{"compound": "HfZrSe4", "space_group": "R-3m, rhombohedral", "system": "(0001) in-plane biaxial strain of +0.5%", "method": "PBEsol", "electronic density of states at the Fermi level N(EF) [states/eV per atom]": 0.312, "strain energy Es [meV/atom]": 0.726, "mean in-plane normal stress in the tension-positive convention [GPa]": 1.179}
{"compound": "MnCoNi6", "space_group": "P4/mmm", "method": "AM05", "electronic density of states at the Fermi level N(EF) [states/eV per atom]": 1.187, "electron spin polarization in an energy window around EF [%]": -62.79, "maximum local spin moment [μB]": 3.064}
{"compound": "triiron tetraselenide (Fe3Se4)", "space_group": "C2/m, monoclinic", "method": "PBEsol", "electronic density of states at the Fermi level N(EF) [states/eV per atom]": 0.918, "electron spin polarization in an energy window around EF [%]": -22.68, "maximum local spin moment [μB]": 1.142, "experimental value": "ordered moment = 2.89 μB (monoclinic Cr3S4 type, powder, for Fe, 4.2 K, neutron diffraction)"}
{"compound": "Co5Ga3Al2", "space_group": "R-3m, rhombohedral", "method": "PBEsol", "electronic density of states at the Fermi level N(EF) [states/eV per atom]": 0.581}
{"compound": "Ta2NbC3", "space_group": "P-3m1, trigonal", "system": "under 1.5 GPa", "method": "LDA", "electronic density of states at the Fermi level N(EF) [states/eV per atom]": 0.288}
{"compound": "aluminum (Al)", "space_group": "Fm-3m, cubic", "method": "LDA", "electronic density of states at the Fermi level N(EF) [states/eV per atom]": 0.409, "average Fermi velocity [10⁵ m/s]": 14.33}
{"compound": "WCrN2", "space_group": "P3m1, trigonal", "method": "LDA", "remark": "doubtful", "electronic density of states at the Fermi level N(EF) [states/eV per atom]": 0.543}
{"compound": "Sc3GaN", "space_group": "Pm-3m", "method": "PBE", "electronic density of states at the Fermi level N(EF) [states/eV per atom]": 0.454}
{"compound": "TaZnB4", "space_group": "Pmmm", "system": "on the lattice of TaAlB4", "method": "PBEsol", "electronic density of states at the Fermi level N(EF) [states/eV per atom]": 0.174}
{"compound": "Pb2TiVS6", "space_group": "Pmm2, orthorhombic", "method": "PBEsol", "electronic density of states at the Fermi level N(EF) [states/eV per atom]": 0.272, "electron spin polarization in an energy window around EF [%]": 82.74, "maximum local spin moment [μB]": 0.931}
{"compound": "W2AlNi", "space_group": "Pmm2, orthorhombic", "system": "under 8 GPa", "method": "PBEsol", "electronic density of states at the Fermi level N(EF) [states/eV per atom]": 0.964, "average Fermi velocity [10⁵ m/s]": 2.655}
{"compound": "LuNbC2", "space_group": "R-3m, rhombohedral", "method": "r2SCAN", "electronic density of states at the Fermi level N(EF) [states/eV per atom]": 0.146}
{"compound": "Ni3Cd4", "space_group": "C2/m, monoclinic", "method": "PBE", "electronic density of states at the Fermi level N(EF) [states/eV per atom]": 0.631}
{"compound": "Sr2TiNbSe6", "space_group": "P-3m1", "system": "on the lattice of Ba2TiNbSe6", "method": "PW91", "electronic density of states at the Fermi level N(EF) [states/eV per atom]": 0.149}
{"compound": "dhcp copper", "system": "+0.5% axial strain in the [11-20] direction", "method": "LDA", "electronic density of states at the Fermi level N(EF) [states/eV per atom]": 0.300, "average Fermi velocity [10⁵ m/s]": 9.880, "strain energy Es [meV/atom]": 0.108, "applied uniaxial stress (σ > 0 for tension) [GPa]": 0.740}
{"compound": "PdPbBi", "space_group": "I4mm, tetragonal", "method": "LDA (VWN)", "electronic density of states at the Fermi level N(EF) [states/eV per atom]": 0.421, "average Fermi velocity [10⁵ m/s]": 8.629}
{"compound": "gamma′-Fe3NiN", "system": "-1.5% axial strain in the [110] direction", "method": "PBEsol", "remark": "doubtful", "electronic density of states at the Fermi level N(EF) [states/eV per atom]": 1.117}
{"compound": "NiTi2S2Se2", "space_group": "C2/m, monoclinic", "method": "r2SCAN+rVV10", "electronic density of states at the Fermi level N(EF) [states/eV per atom]": 0.287}
{"compound": "rocksalt niobium nitride", "system": "under 9 GPa", "method": "PBE", "electronic density of states at the Fermi level N(EF) [states/eV per atom]": 0.468, "average Fermi velocity [10⁵ m/s]": 8.516, "shear modulus (VRH average) [GPa]": 146.9, "modulus of elasticity (Hill average) [GPa]": 386.4, "elastic modulus C11 [GPa]": 748.1, "elastic modulus C12 [GPa]": 148.8, "experimental value": "NbN (Fm-3m) at ambient pressure: shear modulus = 165 GPa (Voigt average of elastic constants measured by neutron scattering), Young's modulus = 400 GPa (sound velocity), C11 = 608 GPa (295 K, neutron scattering), C12 = 134 GPa (295 K, neutron scattering)"}
{"compound": "VW", "space_group": "Cmmm, orthorhombic", "system": "(001) in-plane biaxial strain of +2%", "method": "r2SCAN", "electronic density of states at the Fermi level N(EF) [states/eV per atom]": 0.884, "average Fermi velocity [10⁵ m/s]": 5.040}
{"compound": "IrNiSi", "space_group": "F-43m, cubic", "method": "PBE", "electronic density of states at the Fermi level N(EF) [states/eV per atom]": 0.863, "average Fermi velocity [10⁵ m/s]": 3.522}
{"compound": "Zr3Sc", "space_group": "Pm-3m, cubic", "system": "shear strain of +2.25% between the [110] and [001] directions", "method": "vdW-DF-cx", "electronic density of states at the Fermi level N(EF) [states/eV per atom]": 1.610}
{"compound": "Al2PAs", "space_group": "R-3m, rhombohedral", "method": "PBEsol", "electronic density of states at the Fermi level N(EF) [states/eV per atom]": 0.318, "shear modulus (VRH average) [GPa]": 48.64, "modulus of elasticity (Hill average) [GPa]": 125.3, "elastic modulus C11 [GPa]": 160.6, "elastic modulus C12 [GPa]": 63.70, "elastic modulus C13 [GPa]": 72.07}
{"compound": "fcc Ir", "space_group": "Fm-3m", "method": "PBE", "electronic density of states at the Fermi level N(EF) [states/eV per atom]": 0.973, "average Fermi velocity [10⁵ m/s]": 7.683}
{"compound": "NbMoSe3S", "space_group": "P3m1", "system": "+3% biaxial strain in the (0001) plane", "method": "rev-vdW-DF2", "electronic density of states at the Fermi level N(EF) [states/eV per atom]": 0.570, "strain energy Es [meV/atom]": 23.38, "mean in-plane normal stress in the tension-positive convention [GPa]": 5.639}
{"compound": "Sc2Pb2CP2", "space_group": "P-6m2, hexagonal", "method": "PBE", "electronic density of states at the Fermi level N(EF) [states/eV per atom]": 0.361}
{"compound": "GaAlNAs", "space_group": "P3m1, trigonal", "system": "-3% (0001) biaxial strain, out-of-plane dimension fixed", "method": "PBE+D3", "remark": "doubtful", "electronic density of states at the Fermi level N(EF) [states/eV per atom]": 0.159}
{"compound": "AuHgPb8", "space_group": "C222", "method": "r2SCAN+rVV10", "remark": "doubtful", "electronic density of states at the Fermi level N(EF) [states/eV per atom]": 0.340}
{"compound": "cobalt disilicide (CoSi2)", "space_group": "I4/mmm, tetragonal", "method": "PBEsol", "electronic density of states at the Fermi level N(EF) [states/eV per atom]": 0.289, "average Fermi velocity [10⁵ m/s]": 6.855, "energy difference ΔE with respect to the fluorite structure [meV/atom]": 360.6}
{"compound": "BaSnO2S", "space_group": "P4/mmm", "system": "at 10 GPa", "method": "r2SCAN", "electronic density of states at the Fermi level N(EF) [states/eV per atom]": 0.022}
{"compound": "NbCo2", "space_group": "P-3m1, trigonal", "method": "PBE", "electronic density of states at the Fermi level N(EF) [states/eV per atom]": 1.137, "average Fermi velocity [10⁵ m/s]": 2.979, "electron spin polarization in an energy window around EF [%]": -55.82, "maximum local spin moment [μB]": 1.508}
{"compound": "NbZn2", "space_group": "Fd-3m", "method": "PBE", "remark": "doubtful", "electronic density of states at the Fermi level N(EF) [states/eV per atom]": 0.364}